Computed values

HSE06 predicts that Mg4Se3Te [Cm] has a max. Γ phonon freq. (computed cell) of 307.8 1/cm.

PET-OMAD-S (machine-learned potential) predicts that the Ag-In compound Ag3In [P-6m2] has a Voigt–Reuss–Hill shear modulus of 28.10 GPa, a VRH Young's modulus of 76.30 GPa, an elastic stiffness coefficient c11 of 118.8 GPa, an elastic stiffness coefficient c12 of 77.07 GPa, an elastic stiffness coefficient c13 of 67.76 GPa and an elastic stiffness coefficient c33 of 143.3 GPa. In experiments on Ag3In (alloy, P63/mmc), the Young's modulus is 82.3 GPa (303 K, nanoindentation).

PET-OMat-S (machine-learned potential) gives the lanthanum hafnium carbide LaHfC [Pmmn] a Voigt–Reuss–Hill shear modulus of 36.66 GPa, a VRH Young's modulus of 86.70 GPa, a ν_VRH of 0.183, a polycrystalline longitudinal sound velocity of 3.338 km/s, a polycrystalline transverse sound velocity of 2.080 km/s and a Debye temperature ΘD from the average sound velocity of 245.3 K.

SevenNet-l3i5 (machine-learned potential) predicts that NbRh2Hg [I4/mmm] (+2% biaxial strain in the (001) plane, other dimensions held) (remark: doubtful: it relaxed to a cell whose proportions differ from the given one's by over 8%) has a lowest zone-center optical phonon frequency (negative if imaginary) of -97.65 1/cm.

PBEsol gives the barium titanium nitride BaTiN2 [P4/nmm] (remark: doubtful) a static dielectric constant of 41.1.

HSE06 predicts that indium(I) bromide [Cmcm] has a max. Γ phonon freq. (computed cell) of 91.01 1/cm.

r2SCAN+SOC predicts that the beryllium mercury telluride BeHg3Te4 [I-42m] has a V/N of 31.4 Å3/atom.

MACE-MPA-0+D3(BJ) (machine-learned potential) predicts that AgBGeO4 [I-4] (remark: without LO-TO splitting) has a highest-frequency Γ mode without LO–TO splitting of 912 1/cm.

PET-MAD-S 1.6 (machine-learned potential) predicts that AlB2-type HfB2 [P6/mmm] (+0.75% biaxial strain in the (10-10) plane) has a V/N of 9.9 Å3/atom. In the lab, unstrained HfB2 (P6/mmm) shows a volume of 9.90 Å³/atom (diffraction).

PBEsol predicts that the strontium silver cadmium phosphide Sr3Ag2Cd2P4 [P-3m1] has a formation enthalpy of -0.72 eV/atom.

PET-MAD-S 1.6 (machine-learned potential) gives SrAu5 [F-43m] a formation enthalpy of -0.45 eV/atom.

PBEsol predicts that the Mg-Rh-Zn compound MgRhZn [Pm] has a V/N of 14.7 Å3/atom.

PBEsol+U gives ZnIn2S2Se2 [C2] a conduction-band effective mass of 0.15 m_e.

r2SCAN predicts that the Zr-W-Pt compound Zr6WPt [I4/mmm] has a volumetric mass density of 9.269 g/cm³, an average nearest-neighbor distance of 2.928 Å, an a-axis lattice constant of 4.712 Å, a length of lattice vector c of 14.95 Å and an average first-shell bond length around the Zr site of 3.140 Å.

EAM (force field) gives the Pt-Pd-Cu compound PtPd2Cu [P4/mmm] a bulk elastic modulus of 215 GPa.

LDA (VWN) predicts that the Ru-Rh-Au compound RuRhAu2 [I-4m2] has a density of electronic states g(E) within roughly 0.2 eV on either side of the Fermi level of 1.504 states/eV per atom and a Fermi velocity averaged over the Fermi surface of 2.167 10⁵ m/s.

HSE06 predicts that SbGa3Se4S2 [Cm] has a mean S–neighbor distance (3 nearest neighbors) of 2.438 Å.

PBEsol gives the yttrium zirconium titanium phosphide YZrTi2P2 [I4mm] a formation enthalpy of -1.22 eV/atom.

PBEsol gives MgTi3C [Pm-3m] a lowest zone-center optical phonon frequency (negative if imaginary) of 216.1 1/cm, an EPC constant λ of 0.297 and an electron mean free path (EMFP) at 300 K of 4.348 nm.

HSE06 predicts that L10 iron platinum [P4/mmm] (P = 6 GPa) has a density of electronic states g(E) within roughly 0.2 eV on either side of the Fermi level of 0.403 states/eV per atom, a near-EF spin polarization of -47.65 % and a maximum spin magnetic moment on a single atom of 3.470 μ_B. In experiments on FePt (P4/mmm), the ordered moment is 2.8 μB (for Fe, by neutron diffraction, on a bulk sample).

HSE06 gives MgIn2GeN4 [I-42m] an elastic stiffness coefficient c13 of 129.3 GPa, an elastic stiffness coefficient c33 of 191.8 GPa, an elastic stiffness coefficient c44 of 111.6 GPa, a ν_VRH of 0.294, a polycrystalline longitudinal sound velocity of 6.524 km/s and a polycrystalline transverse sound velocity of 3.525 km/s.

PBEsol+D3 predicts that wurtzite cadmium sulfide [P63mc] (under biaxial strain of +3% in the (0001) plane) has a V/N of 24.8 Å3/atom. Experiment gives unstrained CdS (P63mc) a volume of 25.12 Å³/atom (diffraction).

PET-MAD-S 1.6 (machine-learned potential) predicts that B4P2AsSb [P-4m2] (uniaxial strain ∥ [001]: -3%) has a V/N of 13.4 Å3/atom.

MACE-MPA-0 (machine-learned potential) gives Mg2Sn4S5Se [Pmm2] (remark: without LO-TO splitting) a highest-frequency Γ mode without LO–TO splitting of 282 1/cm.